trigonal AlGaN2 in P3m1, 3 + 3 superlattice
functional: GGA-PBEsol
mean electron effective mass: 0.25 m_e

K2Rh2SeS3 in Cm
functional: HSE
remark: doubtful
mean electron effective mass: 0.56 m_e

trigonal CsRbBr2Cl4 in P-3m1, 3 + 3 superlattice
functional: GGA-PBEsol
mean electron effective mass: 0.95 m_e

monoclinic Ba2Sr2SeSTe2 in Pm, 2 + 2 superlattice
functional: LDA
remark: doubtful
mean electron effective mass: 0.36 m_e

CuAu-ordered CuInS2 in P-4m2
functional: r²SCAN
mean electron effective mass: 0.08 m_e
measured: CuInS2 (I-42d): electron mass 0.16 m_e

orthorhombic CsLaCdS3 in Cmcm
functional: r²SCAN
mean electron effective mass: 0.35 m_e

orthorhombic Mg2SeS in Pmc21, 1 + 1 superlattice
functional: GGA-PBEsol
mean electron effective mass: 0.22 m_e

trigonal InAl2NP2 in P3m1
functional: r²SCAN
mean electron effective mass: 0.13 m_e

monoclinic Ca2Sn4Se3S3 in P2/c, 2 + 2 superlattice
functional: r²SCAN
mean electron effective mass: 0.21 m_e

tetragonal B2AsP in P-4m2, 2 + 2 superlattice
functional: MGGAC
mean electron effective mass: 0.33 m_e

orthorhombic BaCaO4 in Cmmm, 1 + 1 superlattice
functional: OFR2
mean electron effective mass: 0.66 m_e

monoclinic Ba2HFI2 in P21/m, 2 + 2 superlattice
functional: GGA-PBEsol
mean electron effective mass: 0.60 m_e

monoclinic MgMnW2O8 in P2, 1 + 1 superlattice
functional: HSE
remark: not the ground state
mean electron effective mass: 1.93 m_e

trigonal NaCuMnTe2 in P3m1
functional: SCAN
remark: doubtful
mean electron effective mass: 2.06 m_e

CaMg2Se3 in P-3m1
functional: r²SCAN
mean electron effective mass: 0.42 m_e

hexagonal KYbSe2 in P63/mmc
functional: r²SCAN-L
mean electron effective mass: 0.55 m_e

tetragonal SnSe2 in I-42d
functional: HSE
mean electron effective mass: 0.29 m_e
measured: SnSe2 (P-3m1): electron mass 0.4 m_e (single crystal, effective mass, n-type, uncertainty 0.2)

monoclinic Cu4TiGeSe3S3 in Cm, 1 + 1 superlattice
functional: r²SCAN
remark: doubtful: the gap is so narrow that the bands may be inverted
mean electron effective mass: 1.19 m_e

hexagonal BaHOBr in P63mc
functional: r²SCAN+D3(BJ)
mean electron effective mass: 0.38 m_e

monoclinic BaSrC4 in Cm, 1 + 1 superlattice
functional: r²SCAN
mean electron effective mass: 0.55 m_e

monoclinic RbAlP in C2/m
functional: r²SCAN
mean electron effective mass: 0.48 m_e

orthorhombic Sr2SiGeO6 in Pmma, 2 + 2 superlattice
functional: BEEF-vdW
mean electron effective mass: 0.21 m_e

tetragonal ZrSnSi2O8 in I-4, 1 + 1 superlattice
functional: AM05
mean electron effective mass: 0.46 m_e

CsKCAs2 in C2/m, 4 + 4 superlattice
functional: HSE
remark: doubtful
mean electron effective mass: 1.24 m_e

tetragonal Zn4S2TeSe in I-4, 1 + 1 superlattice
functional: GGA-PBEsol
mean electron effective mass: 0.12 m_e

rhombohedral Pb2Cd2S3Se in R3m
functional: GGA-PBEsol
mean electron effective mass: 0.22 m_e

monoclinic CsRbCaMgSb2 in Pm, 2 + 2 superlattice
functional: GGA-PBEsol
mean electron effective mass: 0.17 m_e

cubic PtGeTe in P213
functional: r²SCAN
remark: doubtful: two programs disagree under PBEsol
mean electron effective mass: 0.86 m_e

triclinic Ir2Sn2SeS in P-1, 4 + 4 superlattice
functional: r²SCAN+SOC
mean electron effective mass: 1.67 m_e

tetragonal VSnO4 in P-421m, 2 + 2 superlattice
functional: r²SCAN
remark: doubtful
mean electron effective mass: 5.35 m_e

monoclinic KNaIn2As2 in Cm, 1 + 1 superlattice
functional: MS0
mean electron effective mass: 0.15 m_e

tetragonal MgPbP2 in I-42d
functional: GGA-PBEsol
mean electron effective mass: 0.06 m_e